DFT results

Q: What does r2SCAN+rVV10 give for monoclinic CoInP (P21/m, No. 11) (nonmagnetic calculation)?
A: The density is 7.04 g/cm³, the cohesive energy is 4.01 eV/atom and the states at Fermi level is 0.331 per eV per atom.

Task: estimate the r2SCAN+rVV10 result for Sc3CHS2 (R3m).
Answer: net moment 0.00 μB per atom

Task: estimate the r2SCAN+U+rVV10 result for BiNi2AlO6 (R3).
Answer: density 7.12 g/cm³ and energy above competing phases 40 meV/atom

Task: estimate the r²SCAN result for FeGaGe2 (P42/mnm).
Answer: largest atomic moment 1.94 μB, magnetisation 0.33 T, size of the spin polarisation at Fermi level 40 % and lead of parallel spins over the best other order 56 meV per magnetic atom

Task: estimate the HSE06 result for tetragonal CdZn3O4 (I-42m, No. 121).
Answer: computed band gap 1.89 eV
As measured, CdZn3O4 (alloy, P63mc) has a band gap of 2.46 eV (film, near-band-edge luminescence).

Task: estimate the r2SCAN+U result for monoclinic GaVO3 (C2/c, No. 15).
Answer: energy of formation -2.36 eV per atom

Task: estimate the r²SCAN result for cubic AcTiO3 (Pm-3m, No. 221).
Answer: density 8.40 g/cm³, energy above competing phases 5 meV/atom, cohesive energy 6.85 eV/atom and states at Fermi level 0.35 per eV per atom

Q: What does r²SCAN give for BaFe2O4 (Cmc21)?
A: The volume is 15.4 Å³ per atom.
When it is measured, the volume is 15.47 Å³/atom (diffraction).

Task: estimate the r²SCAN result for tetragonal Li4Ba4ScB30 (P4/m, No. 83).
Answer: net moment 0.00 μB per atom

Task: estimate the r²SCAN result for cubic Ta3MoMn4 (Im-3m, No. 229).
Answer: density 12.86 g/cm³, energy above competing phases 111 meV/atom, cohesive energy 5.31 eV/atom and states at Fermi level 0.38 per eV per atom

Q: What does r²SCAN give for tetragonal silver tetraiodozincate (I-4, No. 82)?
A: The shear modulus is 7 GPa and the Young's modulus is 18 GPa.

Task: estimate the AFQMC on cohesion (against r2SCAN) result for cubic Ca3PN (Pm-3m, No. 221).
Answer: correction by AFQMC to the cohesive energy -0.23 eV per atom

Q: What does r2SCAN+rVV10 give for AuF3 (P-1) (no spin)?
A: The density is 7.72 g/cm³ and the cohesive energy is 2.78 eV/atom.
Measurements on AuF3 (P6122) find a density of 6.75 g/cm³ (293 K).

Task: estimate the r2SCAN+rVV10 result for Hf7Ta7O12H10 (P-4m2).
Answer: net moment 0.00 μB per atom

Task: estimate the r2SCAN+U result for rhombohedral MgNiCo3O8 (R-3m, No. 166).
Answer: density 4.72 g/cm³ and energy above competing phases 107 meV/atom

Task: estimate the r²SCAN result for orthorhombic LiLa4AlTiO10 (Cmc21, No. 36).
Answer: energy of formation -3.49 eV per atom

Task: estimate the r2SCAN+U result for monoclinic NiFe3O5F (P2, No. 3).
Answer: net moment 0.00 μB per atom

Task: estimate the r²SCAN result for MgScZrN3 (Cmcm).
Answer: volume 11.4 Å³ per atom

Q: What does HSE06 give for Al6WO12 (R-3)?
A: The computed band gap is 4.21 eV.

Task: estimate the r2SCAN+rVV10 result for CuZrSbO5 (P21/c).
Answer: energy of formation -2.14 eV per atom

Task: estimate the GGA-PBEsol result for the (01-15) surface of HfN (R-3m).
Answer: work function 3.48 eV
Experimentally, HfN (Fm-3m) has a work function of 3.7 eV.

Task: estimate the r2SCAN+U+rVV10 result for Fr4MnCl6 (I4/mmm).
Answer: density 4.75 g/cm³ and energy above competing phases 21 meV/atom

Q: What does HSE06 give for monoclinic Sc2IrO5 (Cm, No. 8)?
A: The energy of formation is -2.56 eV per atom.

Q: What does PBEsol+DMFT at 600 K, paramagnetic give for rhombohedral Mg7NiMn6O14 (R-3, No. 148) (double counting: following, bands: pbesol, kelvin: 600)?
A: The paramagnet's gap by DMFT is 4.4 eV, the paramagnet's largest lasting local moment along one axis by DMFT is 4.84 μB and the largest instantaneous local moment along one axis by DMFT is 4.85 μB.